hematophanite (Pb4Fe3O8Cl), at 12 GPa
functional: HSE06 hybrid DFT
largest atomic spin magnetic moment: 4.140 Bohr magnetons
lab value: Pb4Fe3O8Cl (P4/mmm): ordered moment = 3.94 μB (for Fe, at 10 K, by neutron diffraction, on a powder)

alpha-oxygen (O)
functional: DFT-LDA
largest atomic spin magnetic moment: 0.805 Bohr magnetons